At the r2SCAN level, ZrY2N3 (C2/m) shows a lattice constant a of 5.832 Å, a lattice constant b of 3.365 Å, a lattice constant c of 8.323 Å, a density of 6.325 g/cm³, a mean distance to the nearest neighbour of 2.358 Å and a mean distance from N to its 6 nearest neighbours of 2.389 Å.

At the rev-vdW-DF2 level, SbSeCl (P3m1) shows a volume of 28.0 Å³ per atom.

At the optB86b-vdW level, AlIn3Sb2As2 (R3m) (under biaxial strain of -2.4% in the (0001) plane) shows a density of states within about 0.2 eV of the Fermi level of 0.047 states/eV per atom.

According to r2SCAN+rVV10, SiP (R-3m) has a formation energy of -0.17 eV per atom. Experiment gives SiP (Cmc21) a formation enthalpy of -15 kcal/mol.

At the r2SCAN level, SnGeAs2 (I-42d) (on the lattice of ZnGeAs2) shows a density of states within about 0.2 eV of the Fermi level of 0.749 states/eV per atom.

At the PBEsol level, AlRuZr (Cmcm) shows a phonon-limited resistivity at 300 K of 26.8 μΩ cm.

At the HISS level, LuRb3Cl6 (R-3) shows an elastic Debye temperature of 138.6 K.

According to rMS-RPBEl, ordered MgS0.8Te0.2 (R3m) has a calculated smallest direct gap of 1.935 eV.

At the LDA level, ZrSnHf2Se8 (P3m1) (remark: doubtful: it includes the strain energy of another functional's geometry) shows a formation energy of -1.11 eV per atom.

At the SCAN level, Bi3K3TeS2Se3 (Cm) (remark: doubtful) shows a hole mass (harmonic mean over directions) of 1.165 m_e.

At the HSE06 level, ZrAuSn2 (P4/mmm) (on the lattice of ZrAuGe2) shows a calculated band gap of 0.00 eV.

At the PBEsol level, Sr2CdO3 (Imm2) (+2.4% biaxial strain in the (001) plane) shows a volume of 16.0 Å³ per atom.

At the PBEsol level, Fe4Eu3LaC4 (I4mm) shows a lowest optical phonon at the zone centre (negative if imaginary) of 62.57 cm⁻¹.

At the PBEsol level, Y2TeSeF2 (C2/m) (remark: doubtful) shows a static dielectric constant of 20.5.

At the r2SCAN+SOC level, HfPd (P4/nmm) shows a volume of 18.1 Å³ per atom.

According to HISS, WV (Pm-3m) has a calculated band gap of 0.00 eV.

According to HSE12, MoSi2-type AlAu2 (I4/mmm) (under biaxial strain of -0.5% in the (001) plane) has a lowest optical phonon at the zone centre (negative if imaginary) of 88.34 cm⁻¹.

At the WC level, ordered AlP0.8As0.2 (I-4m2) (remark: doubtful) shows an electron effective mass of 0.33 electron masses.

At the SG4 level, Cu5TiSb (P4/mmm) shows a volume of 14.7 Å³ per atom.

At the r2SCAN level, Pd2ZrO6 (P-31m) (+1% [1-100] uniaxial strain) shows a static dielectric constant of 23.1.

At the OFR2 level, copper(II) sulfide (Pmmn) shows a density of states within about 0.2 eV of the Fermi level of 0.937 states/eV per atom and a mean Fermi velocity of 3.351 10⁵ m/s.

According to PBEsol, TaRb2SI5 (I4mm) (remark: without LO-TO splitting) has a highest zone-center phonon of 472 cm⁻¹.

According to HSE06, Pd4TaMg3 (P4/mmm) has a volume of 15.8 Å³ per atom.

At the BEEF-vdW level, MgCa3O4 (Cmmm) shows a calculated smallest direct gap of 4.110 eV.

According to GW (G0W0@r2SCAN), Zn4MgS3Se2 (R3m) has a calculated band gap of 3.00 eV.

According to mBJ, half-Heusler IrTaGe has a calculated band gap of 1.10 eV. In the lab, it shows a band gap of 1.64 eV (cubic half-Heusler (LiAlSi-type), ceramic, 300 K, UV-vis diffuse reflectance).

According to PET-MAD-S 1.6 (machine-learned potential), Mg2Cd4TeSSe4 (C2/m) has a volume of 22.6 Å³ per atom.

According to r2SCAN, ruthenium monoboride (P-6m2) (biaxially strained by +2% in the (10-10) plane, cell otherwise fixed) has a lowest optical phonon at the zone centre (negative if imaginary) of 477.6 cm⁻¹.

At the r2SCAN level, InAl4N5 (R-3m) (at 8 GPa) shows a change in volume of -2.921 %.

According to PET-OMat-S (machine-learned potential), In3GaP4 (P-4m2) has a volume of 25.0 Å³ per atom.

According to HSE06+D3(BJ), PtZr2S4Se2 (P3m1) has a formation energy of -1.34 eV per atom.

According to HSEsol+SOC, normal spinel zinc orthostannate has a calculated smallest direct gap of 2.371 eV.